Computed values

Crystal  Symmetry  System  Theory  Remark  Result  experiment
ordered Mg0.5Hg0.5Te  R3m, no. 160  -  r2SCAN  doubtful  calculated widest band gap in the vicinity of the Fermi level 0.602 eV; calculated gap between the highest occupied and lowest unoccupied levels 0.602 eV  -
Mg1 P1 Pd5  P4/mmm, no. 123  neutral magnesium antisite on the phosphorus site (Mg_P), cell size N_atoms = 28  r2SCAN  -  mean density of states in a window of roughly ±0.4 eV centred on EF 0.438 states/eV per atom  -
YScSi2O7  C2  N substituting for O (site 4 of 4), 14.3% N  PBEsol  -  cell parameter a 6.645 Å; lattice parameter b 8.860 Å; cell length c 4.741 Å; d_avg (doped site to nearest atom) 1.711 Å; relative change in mean atomic volume 2.772 %  -
3C-SiC  F-43m  Ga substituting for Si, 1 in 16  mBJ  doubtful  total magnetic moment per cell 0.338 μB; maximum atom-resolved spin moment 0.030 μB  -
rutile germanium dioxide (100)  P42/mnm, no. 136  8.9 Å slab  HSE06@PBE  -  valence band maximum below the vacuum level 9.83 eV  -
Cs1 O6 Rb5  Imm2, no. 44  -  PBEsol  -  one-third of the trace of the high-frequency dielectric tensor 2.868; directionally averaged long-wavelength refractive index 1.693  -
ordered InSe0.5S0.5  R3m, no. 160  -  PBE+D3(BJ)  -  atomic volume 27.7 Å^3/atom  -
ordered Ge0.25Si0.75 (11-20)  P3m1, no. 156  5.8-Å-thick slab passivated with hydrogen  PBEsol  -  calculated band gap 2.07 eV  -
vulcanite copper monotelluride  Pmmn, no. 59  atomically thin sheet, 2 layers thick  LDA  -  cleavage energy Ecl 0.21 J m-2  -
ordered Hf0.25Zr0.75S2  Pm, no. 6  tantalum on the zirconium site (Ta_Zr) (site 1 of 3), 1/6 substitution  PBE  doubtful: it includes the strain energy of another functional's geometry  ΔE_sub 2.33 eV  -
germanium diselenide (110)  I-42d, no. 122  12.8 Å slab  LDA  -  calculated Eg^dir 1.392 eV  bulk GeSe2 (P21/c): band gap = 2.5 eV (crystalline)
stishovite (SiO2)  P42/mnm  -  PBE+D3(BJ)  -  calculated band gap 5.41 eV  optical gap = 8.75 eV (single crystal, 290 K, optical absorption threshold)
GST (110)  P-1, no. 2  10.1 Å slab  LAK  -  EA 4.41 eV  -
ordered Ga0.5Al1.5O3  R3, no. 146  tin on the aluminum site (Sn_Al) (site 2 of 3), with 16.7% tin  PBEsol  doubtful  total magnetic moment per cell 0.439 μB; maximum atom-resolved spin moment 0.160 μB  -
C1 N2 Nb2 V1  P-6m2, no. 187  antimony on the vanadium site (Sb_V), 1/4 substitution  PBE  doubtful: it includes the strain energy of another functional's geometry  ΔE_sub 6.30 eV  -
Al3 Co3 Ti2  P-4m2, no. 115  -  PBE  -  cell parameter a 3.700 Å; cell length c 7.795 Å  -
ZrTiS4  P21/m  -  SCAN  -  calculated widest band gap in the vicinity of the Fermi level 0.765 eV; calculated gap between the highest occupied and lowest unoccupied levels 0.765 eV  -
Co1 Cu1 Sn2  P-3m1, no. 164  neutral tin antisite on the copper site (Sn_Cu), 36-atom cell, μi = μi(pure element)  PET-OMat-S (machine-learned potential)  -  formation energy E_f 0.70 eV  -
S2 Se1 Zn3 (010)  Imm2, no. 44  11.6 Å slab  HSE06@PBE  -  calculated Eg^dir 3.039 eV  -
ordered GaSe0.5S0.5  -  atomically thin sheet  HSE06@PBE  -  calculated band gap 2.92 eV  -
Li2Sr2CTe  Pmn21  -  PBE+D3(BJ)  -  electron effective mass m* 0.19 m_0  -
vanadium carbide  Immm, no. 71  -  r2SCAN  -  mean density of states in a window of roughly ±0.4 eV centred on EF 0.523 states/eV per atom  -
Cu1 In1 S1 Se1 (11-20)  P3m1, no. 156  6.0 Å slab  PBE  -  calculated band gap 0.38 eV  bulk Cu1 In1 S1 Se1 (alloy, I-42d): band gap = 1.2 eV
Ge2 S5 Sb2  P-3m1, no. 164  atomically thin sheet, layer count 1  r²SCAN+rVV10  -  valence band maximum below the vacuum level 5.52 eV  -
SnGeBi4Te8  C2/m  sheet, 2 layers  LDA  -  cleavage energy Ecl 0.34 J m-2  -
wurtzite boron nitride (11-20)  -  7.7 Å slab  PBEsol  -  valence band maximum below the vacuum level 6.68 eV  -
LuNbS6  Pm  -  PBE+D3(BJ)  -  lowest ω_opt(Γ) (< 0 if imaginary) 64.92 cm^-1  -
lithium thiophosphate (100)  I-42m, no. 121  13.9 Å slab  PBEsol  -  valence band maximum below the vacuum level 5.72 eV  -
ZrTa2C3  P-3m1  neutral Ta vacancy, 24-atom cell, from the pure elements  LDA  doubtful: it includes the strain energy of another functional's geometry  formation energy E_f 6.48 eV  -
TiTa3NbC5  Imm2  (010) surface, 6.7 Å film  PBE  -  work function φ 3.51 eV  -
Al2 Ga2 O8 Si1 (001)  C2/m, no. 12  14.9 Å slab  r²SCAN+D4  -  valence band maximum below the vacuum level 6.84 eV  -
C16 Zr2Ni  -  gold on the nickel site (Au_Ni), 1/8 substitution  PET-OMat-S (machine-learned potential)  -  ΔE_sub -0.13 eV  -